First-principles data

[HSE06] cesium rubidium cadmium fluoride CsRb₂CdF₅ in Immm: calculated energy band gap = 6.30 eV
[HSE06] ordered Cd₀.₆Zn₀.₄S in Imm2, point defect Cdᵢ×, 30 atoms per supercell: calculated largest spacing between adjacent energy levels near the Fermi level = 1.463 eV, calculated energy gap between occupied and unoccupied states = 1.006 eV
[PBEsol] cesium potassium cadmium fluoride Cs₂KCdF₆ in C2/m, point defect V_F× (4-fold site), 30 atoms per supercell: density of states within about 0.4 eV of the Fermi energy = 0.533 states/eV per atom
[r2SCAN] intermetallic Ru₅Co₇ in P6̄m2, point defect Fe_Co (site 2 of 4), 14.3% Fe-doped: a-axis length = 2.636 Å, cell length c = 24.36 Å, mean distance between the dopant and its 12 nearest neighbours = 2.545 Å, per-atom volume change ΔV/V0 = 0.992 %
[MACE-MPA-0 (machine-learned potential)] intermetallic Nb₄Mo in I4/m, (110) slab, film 10.3 angstroms in thickness: surface energy = 2.24 J/m²
[SevenNet-l3i5 (machine-learned potential)] ordered GeS₀.₅Te₀.₅ in P2₁/m, (010) slab, film 4.0 angstroms in thickness: surface energy = 0.09 J/m²
[r2SCAN] Ge in P4₃2₁2, point defect Au_Ge (site 1 of 2), 1 in every 48 substituted: a-axis length = 5.966 Å, cell length c = 7.112 Å, mean distance between the dopant and its 4 nearest neighbours = 2.527 Å, per-atom volume change ΔV/V0 = 0.559 %
[optB88-vdW] Sc₄AsS₃ in I4/mmm, point defect V_Sc× (next to 1 As and 5 S), 32 atoms per supercell: density of states within about 0.4 eV of the Fermi energy = 0.443 states/eV per atom
[r²SCAN+D3(BJ)] VSe₂H in R3m, two-dimensional structure, 3-layer stack: thickness between the outermost atoms = 16.51 Å, average interlayer spacing = 6.577 Å
[OFR2] PtPdSn4 in P4/mmm, Au substituting for Pt, 1 in 4 (remark: doubtful: it includes the strain energy of another functional's geometry): energy of substitution = 1.12 eV
[TM] AlB2-type NbB₂, point defect Cd_Nb, 1 in every 8 substituted: energy of substitution = 5.00 eV
[r²SCAN-L] intermetallic Zr₃NbCo₈ in R3m: density of states within about 0.4 eV of the Fermi energy = 1.312 states/eV per atom
[PBEsol] Ca₃SiO in Imma, point defect Cd_Ca (11-fold site), 16.7% Cd-doped: calculated energy gap between occupied and unoccupied states = 0.000 eV
[r2SCAN] magnesium boride Mg₂B in C2/m, point defect P_B, 1 in every 18 substituted: density of states within about 0.4 eV of the Fermi energy = 0.275 states/eV per atom
[SevenNet-l3i5+D3(BJ) (machine-learned potential)] IrBiS in Pca21, (100) surface, 9.2 Å film: surface energy = 1.22 J/m²
[PBEsol] intermetallic Sr₂PdAg in P2₁/m (remark: without LO-TO splitting): highest phonon wavenumber at q = 0 (without LO–TO splitting) = 139 cm-1
[r²SCAN+D3(BJ)] Cd4ZnS4Se in Imm2: calculated energy band gap = 1.50 eV
[r2SCAN] MgPbSnS3 in P3m1: a-axis length = 3.995 Å, cell length c = 9.994 Å
[HSE06] Zr₈Ga₄CN₃ in P3̄m1, point defect V_Zr× (site 3 of 4), 48-atom supercell, referenced to the pure elements (remark: doubtful: it includes the strain energy of another functional's geometry): energy of formation = 3.75 eV
[MS2] cesium potassium cadmium arsenide Cs₂K₂CdAs₂ in R3̄m: calculated energy band gap = 0.87 eV
[mBEEF] NiSnSb2 in P3m1, (11-20) surface, 4.1 Å film: density of states within about 0.2 eV of the Fermi energy = 0.711 states/eV per atom
[PBEsol] Y₈As₄P₃S in R3̄m, point defect As_P×, 32-atom supercell, referenced to the pure elements: energy of formation = 0.24 eV
[r2SCAN] scandium rhodium cobalt germanide Sc₃RhCo₂Ge₃ in Amm2, (010) slab, film 22.1 angstroms in thickness: surface energy = 2.13 J/m²
[OFR2] NiZnGeO₄ in Cmcm (remark: not the ground state): highest spin magnetic moment among all atomic sites = 1.632 μ_B
[SG4] Cd₂Zn₄S₃Se₃ in P3m1, point defect Te_S (site 1 of 3), 1 in every 12 substituted: calculated largest spacing between adjacent energy levels near the Fermi level = 0.696 eV, calculated energy gap between occupied and unoccupied states = 0.696 eV
[HSE06] zirconium indium nitride Zr₄In₂N in I4₁/amd, point defect Mo_Zr (14-fold site), 1 in every 16 substituted: density of states within about 0.4 eV of the Fermi energy = 0.435 states/eV per atom
[PBEsol+D3(BJ)] ordered Cd₀.₅Hg₀.₅S in Pmc2₁, (010) slab, film 14.3 angstroms in thickness (remark: doubtful: it includes the strain energy of another functional's geometry): surface energy = 0.50 J/m²
[r²SCAN+SOC] ordered SrS₀.₂Se₀.₈ in I4/mmm: volume = 30.2 Å³/atom
[HISS] Mg2PN3 in Cmc21, Y substituting for Mg, 1 in 16: calculated largest spacing between adjacent energy levels near the Fermi level = 4.211 eV, calculated energy gap between occupied and unoccupied states = 1.196 eV, cell spin magnetic moment = 1 μ_B [expt.: undoped Mg2PN3 (Cmc21): band gap 5.3 eV (powder, N K-edge X-ray emission and absorption spectroscopy)]
[TM] Al₂B₅N₇ in C2: calculated largest spacing between adjacent energy levels near the Fermi level = 3.620 eV, calculated energy gap between occupied and unoccupied states = 3.620 eV
[r²SCAN+SOC] hafnium tantalum germanide HfTa₂Ge₂ in P4/mbm, (100) slab, film 10.4 angstroms in thickness (remark: doubtful: it includes the strain energy of another functional's geometry): surface energy = 2.38 J/m²
[PBEsol] zinc cadmium mercury oxide Zn₃CdHg₂O₆ in Cm: average distance d_avg from Cd to the 6 nearest atoms = 2.289 Å, average distance d_avg from Zn to the 6 nearest atoms = 2.160 Å